strontium titanium oxide SrTiO3 (Imma) by r2SCAN (remark: doubtful) => direction-averaged hole mass mh (harmonic mean) 1.282 m₀
La4PdPt3Si4 (P1), P1 order by PBEsol => heat of formation -1.11 eV/atom
calcium ruthenium oxide CaRuO4 (I4_1/amd) by PBEsol (remark: doubtful) => me* 2.85 m₀
barium manganese niobium oxide Ba2MnNbO6 (Fm-3m), in the ferromagnetic phase by AM05 => theoretical E_gap 0.00 eV
Ge2H4O2SSe (Pc) by RS-DDH => theoretical minimum direct energy gap 4.554 eV
C5CrSi2Ta2 (P3m1) by HSE06 (remark: doubtful: it includes the strain energy of another functional's geometry) => heat of formation 0.12 eV/atom
α-AuTi, -3% isotropic strain within the (110) plane by TM => volume 15.9 Å³/atom [measured: unstrained AuTi (Pm-3m): volume = 17.23 Å³/atom (diffraction)]
Br3ClH2Sc2 (P3m1) by BEEF-vdW => volume 20.2 Å³/atom